| Crystal | Symmetry | Case | measured | Theory | Result |
|---|---|---|---|---|---|
| Mg5In | R32, no. 155 | - | - | r²SCAN | lattice parameter along the a axis 5.500 Å; lattice parameter c 15.45 Å; ρ 2.909 g/cc; mean nearest-neighbour distance 3.155 Å |
| La2Ni2GeSi | P-6m2 | - | - | GGA-PBEsol | lattice parameter along the a axis 4.053 Å; lattice parameter c 8.524 Å; ρ 6.792 g/cc; mean nearest-neighbour distance 2.610 Å |
| Mg2Sn2Se3Te | Cm | - | - | GGA-PBEsol | lattice parameter along the a axis 13.64 Å; unit cell dimension b 4.119 Å; lattice parameter c 7.174 Å; ρ 5.442 g/cc; mean nearest-neighbour distance 2.829 Å; lattice angle β of the conventional cell 100.1 ° |
| ScBiO3 | Cc, no. 9 | - | - | GGA-PBEsol | lattice parameter along the a axis 9.827 Å; unit cell dimension b 5.782 Å; lattice parameter c 10.01 Å; ρ 7.440 g/cc; mean nearest-neighbour distance 2.103 Å; lattice angle β of the conventional cell 108.5 ° |
| hexagonal La2O3 | P-3m1, no. 164 | - | a = 3.94, c = 6.13 Å (hexagonal), density 6500 kg/m³ | r²SCAN | lattice parameter along the a axis 3.931 Å; lattice parameter c 6.120 Å; ρ 6.606 g/cc; mean nearest-neighbour distance 2.435 Å; minimum first-shell coordination distance d_min of La 2.363 Å; longest La–neighbour distance in the first coordination sphere 2.724 Å |
| SrRuGe3 | I4mm | - | - | r²SCAN | lattice parameter along the a axis 4.477 Å; lattice parameter c 10.12 Å; ρ 6.654 g/cc; mean nearest-neighbour distance 2.591 Å |
| HfSeH2 | R-3m, no. 166 | - | - | HSE06+D3 | lattice parameter along the a axis 3.455 Å; lattice parameter c 29.32 Å; ρ 8.528 g/cc; mean nearest-neighbour distance 2.179 Å; minimum first-shell coordination distance d_min of Se 2.634 Å; longest Se–neighbour distance in the first coordination sphere 2.830 Å |
| B2PSb | R3m | +1.5% biaxial strain in the (11-20) plane | - | r²SCAN | lattice parameter along the a axis 3.505 Å; lattice parameter c 17.33 Å; ρ 4.757 g/cc; mean nearest-neighbour distance 2.047 Å; minimum first-shell coordination distance d_min of P 1.949 Å; longest P–neighbour distance in the first coordination sphere 2.129 Å |
| HfMoSn2S8 | C2/m | at 1 GPa | - | r²SCAN | lattice parameter along the a axis 12.53 Å; unit cell dimension b 7.350 Å; lattice parameter c 7.038 Å; ρ 4.713 g/cc; mean nearest-neighbour distance 2.480 Å; minimum first-shell coordination distance d_min of Hf 2.541 Å |
| ordered Sc0.375In0.375Ga0.25N | P2/m, no. 10 | biaxial ε_∥ = +2.4%, (010) plane | - | r²SCAN | lattice parameter along the a axis 5.613 Å; unit cell dimension b 6.293 Å; lattice parameter c 5.678 Å; ρ 6.435 g/cc; mean nearest-neighbour distance 2.218 Å; minimum first-shell coordination distance d_min of Sc 2.217 Å |
| Mg2BeCdS4 | R3m | - | - | GGA-PBEsol | lattice parameter along the a axis 3.869 Å; lattice parameter c 77.33 Å; ρ 2.964 g/cc; mean nearest-neighbour distance 2.329 Å |
| Ni2Ga2Si | C2/m | - | - | r²SCAN | lattice parameter along the a axis 6.788 Å; unit cell dimension b 3.918 Å; lattice parameter c 4.893 Å; ρ 7.272 g/cc; mean nearest-neighbour distance 2.393 Å; mean separation ⟨d⟩ between silicon and its 6 closest neighbors 2.363 Å |
| Ba5Sb2OTe | P4/mmm, no. 123 | - | - | r²SCAN | lattice parameter along the a axis 5.222 Å; lattice parameter c 12.80 Å; ρ 5.107 g/cc; mean nearest-neighbour distance 3.148 Å |
| GeSi5 | Imm2, no. 44 | under uniaxial strain of +3% in the [001] direction | - | GGA-PBEsol | lattice parameter along the a axis 3.837 Å; unit cell dimension b 11.50 Å; lattice parameter c 5.627 Å; ρ 2.849 g/cc; mean nearest-neighbour distance 2.368 Å; minimum first-shell coordination distance d_min of Ge 2.401 Å |
| CaGe | Cmcm | +3% biaxial strain in the (001) plane | CaGe (Cmcm): a = 4.57, b = 10.832, c = 3.998 Å (single crystal, 200 K, single-crystal X-ray diffraction, on the paper's own axes) | r²SCAN | lattice parameter along the a axis 4.692 Å; unit cell dimension b 11.10 Å; lattice parameter c 3.960 Å; ρ 3.631 g/cc; mean nearest-neighbour distance 2.866 Å; minimum first-shell coordination distance d_min of Ge 2.587 Å |
| Nb2GaB | Cm, no. 8 | - | - | r²SCAN | lattice parameter along the a axis 5.519 Å; unit cell dimension b 3.186 Å; lattice parameter c 7.132 Å; ρ 7.301 g/cc; mean nearest-neighbour distance 2.384 Å; mean separation ⟨d⟩ between niobium and its 3 closest neighbors 2.234 Å |
| BeCd3Se4 | P-43m, no. 215 | - | - | HSE | lattice parameter along the a axis 5.885 Å; ρ 5.394 g/cc; mean nearest-neighbour distance 2.418 Å; nearest-neighbor distance averaged over Se atoms 2.279 Å |
| Ga6P2AsSb3 | P3m1, no. 156 | under uniaxial strain of +3.6% in the [0001] direction | - | r²SCAN | lattice parameter along the a axis 4.104 Å; lattice parameter c 20.94 Å; ρ 5.004 g/cc; mean nearest-neighbour distance 2.508 Å; minimum first-shell coordination distance d_min of Ga 2.410 Å; longest Ga–neighbour distance in the first coordination sphere 2.729 Å |
| InGaB3As5 | Cm | - | - | r²SCAN | lattice parameter along the a axis 19.08 Å; unit cell dimension b 3.638 Å; lattice parameter c 5.345 Å; ρ 5.515 g/cc; mean nearest-neighbour distance 2.188 Å; lattice angle β of the conventional cell 106.2 ° |
| LiNbO3-type ZnSnO3 | R3c, no. 161 | - | a = 5.262, c = 14.003 Å (powder) | r²SCAN | lattice parameter along the a axis 5.270 Å; lattice parameter c 14.02 Å; ρ 6.857 g/cc; mean nearest-neighbour distance 2.002 Å; mean separation ⟨d⟩ between zinc and its 3 closest neighbors 1.992 Å |
| MgCdZnO3 | P-3m1, no. 164 | - | - | r²SCAN | lattice parameter along the a axis 3.096 Å; lattice parameter c 15.40 Å; ρ 6.497 g/cc; mean nearest-neighbour distance 2.166 Å; minimum first-shell coordination distance d_min of Mg 2.126 Å; longest Mg–neighbour distance in the first coordination sphere 2.136 Å |
| Cu2ZnI4 | P-42m, no. 111 | - | - | r²SCAN | lattice parameter along the a axis 6.059 Å; lattice parameter c 5.940 Å; ρ 5.331 g/cc; mean nearest-neighbour distance 2.617 Å; mean separation ⟨d⟩ between iodine and its 3 closest neighbors 2.621 Å |
| Te4Sb3AsCl4 | Cm, no. 8 | biaxial ε_∥ = -2%, (001) plane | - | rVV10 | lattice parameter along the a axis 12.39 Å; unit cell dimension b 8.188 Å; lattice parameter c 9.383 Å; ρ 4.886 g/cc; mean nearest-neighbour distance 2.815 Å; minimum first-shell coordination distance d_min of Te 2.746 Å |
| SO3 | P2_1/c, no. 14 | biaxial ε_∥ = +2.25%, (001) plane | SO3 (P21/c): a = 6.2, b = 4.06, c = 9.31 Å (X-ray diffraction, on the paper's own axes); unstrained SO3 (asbestos-like form, P21/c): density 2.42 g/cm³ | r²SCAN+D3(BJ) | lattice parameter along the a axis 6.236 Å; unit cell dimension b 4.137 Å; lattice parameter c 8.930 Å; ρ 2.479 g/cc; mean nearest-neighbour distance 1.464 Å; minimum first-shell coordination distance d_min of O 1.408 Å |
| ordered Ta0.5Nb0.5SiC2 | P3m1, no. 156 | - | - | r²SCAN | lattice parameter along the a axis 3.203 Å; lattice parameter c 11.07 Å; ρ 6.384 g/cc; mean nearest-neighbour distance 1.958 Å; minimum first-shell coordination distance d_min of Si 1.923 Å; longest Si–neighbour distance in the first coordination sphere 1.939 Å |
| AgIn2AsS2 | I-4m2 | - | - | r²SCAN | lattice parameter along the a axis 4.170 Å; lattice parameter c 17.87 Å; ρ 5.093 g/cc; mean nearest-neighbour distance 2.542 Å |
| Ti2CuAl2 | I4mm, no. 107 | - | - | r²SCAN | lattice parameter along the a axis 2.845 Å; lattice parameter c 18.50 Å; ρ 4.732 g/cc; mean nearest-neighbour distance 2.673 Å; mean separation ⟨d⟩ between copper and its 12 closest neighbors 2.692 Å |
| B2NAs | P-4m2, no. 115 | external pressure of 7.5 GPa | - | r²SCAN | lattice parameter along the a axis 2.955 Å; lattice parameter c 4.237 Å; ρ 4.961 g/cc; mean nearest-neighbour distance 1.762 Å; minimum first-shell coordination distance d_min of B 1.696 Å; longest B–neighbour distance in the first coordination sphere 1.696 Å |
| ordered La3CuSi0.5Ge0.5Se7 | P3, no. 143 | - | - | r²SCAN | lattice parameter along the a axis 10.78 Å; lattice parameter c 6.164 Å; ρ 5.803 g/cc; mean nearest-neighbour distance 2.503 Å; minimum first-shell coordination distance d_min of Ge 2.324 Å; longest Ge–neighbour distance in the first coordination sphere 2.372 Å |
| LaCo3Pd2 | Cmmm, no. 65 | under uniaxial strain of -1% in the [010] direction | - | r²SCAN | lattice parameter along the a axis 5.538 Å; unit cell dimension b 8.664 Å; lattice parameter c 4.071 Å; ρ 8.985 g/cc; mean nearest-neighbour distance 2.534 Å; minimum first-shell coordination distance d_min of Co 2.351 Å |
| SrCu2O2 | I4_1/amd, no. 141 | under uniaxial strain of +1% in the [001] direction | unstrained SrCu2O2 (I41/amd): a = 5.48, c = 9.82 Å, density 5.54 g/cm³ (single crystal, X-ray density, X-ray diffraction) | r²SCAN | lattice parameter along the a axis 5.431 Å; lattice parameter c 9.941 Å; ρ 5.588 g/cc; mean nearest-neighbour distance 1.972 Å; minimum first-shell coordination distance d_min of Cu 1.845 Å; longest Cu–neighbour distance in the first coordination sphere 1.845 Å |
| AgTeF6 | Fm-3m, no. 225 | biaxial ε_∥ = +0.8%, (111) plane | - | r²SCAN | lattice parameter along the a axis 8.609 Å; ρ 3.639 g/cc; mean nearest-neighbour distance 2.029 Å; minimum first-shell coordination distance d_min of F 1.988 Å; longest F–neighbour distance in the first coordination sphere 1.988 Å; (111) out-of-plane strain -1.405 % |